## GaInSSe (#187), -3% strain along the [1-100] axis, no transverse cell relaxation
PBE+D3 results
total energy per atom referenced to zero strain: 6.470 meV/atom
longitudinal stress in uniaxial tension (+) or compression (−): -2.538 GPa

## Al2CoTi (#225), in the FeCoAl2 lattice
MACE-MPA-0 (machine-learned potential) results
bulk elastic modulus: 282 GPa

## alpha-ThSi2
r2SCAN+SOC results
atomic volume: 20 Å³/atom
experiment: volume 20.35 Å³/atom (diffraction)

## Zn4SiGe3N8 (P1)
DFT-r2SCAN results
atomic volume: 12 Å³/atom